compound	symmetry	case	method	result	experimental value
EuKPSe₄	No. 11	-	r2SCAN	a 6.876 angstrom; lattice constant c 9.060 angstrom; lattice parameter β 107.50 degrees	a = 6.847, b = 6.952, c = 9.044 Å (crystal structure refinement, on the paper's own axes)
cyanospinel K₂HgC₄N₄	-	-	PBEsol	bulk modulus K 16 GPa	-
fluorite CdF2	Fm-3m	-	revPBE	zone-center TO phonon frequency 174 cm⁻¹	zone-centre TO phonon 202 cm⁻¹ (fluorite, single crystal, 295 K)
alpha-V₂O₅	No. 59	-	r2SCAN	a 3.549 angstrom; unit cell dimension b 11.578 angstrom; lattice constant c 4.325 angstrom	a = 11.52 Å (oP14, on the paper's own axes)
transjordanite (Ni₂P)	-	-	LDA	site-resolved spin magnetic moment of Ni 0.00 Bohr magnetons	-
Cs3Bi2Br9	P-3m1	-	vdW-DF-cx	formation enthalpy -1.28 eV/atom	-
rutile SnO₂	No. 136	-	B3LYP	mean atomic volume 12.3 Å^3/atom	volume 11.92 Å³/atom (diffraction)
γ-CsPbI3	Pnma	on the r2SCAN+rVV10 structure	G₀W₀@PBE	calculated band-gap energy 2.83 eV	-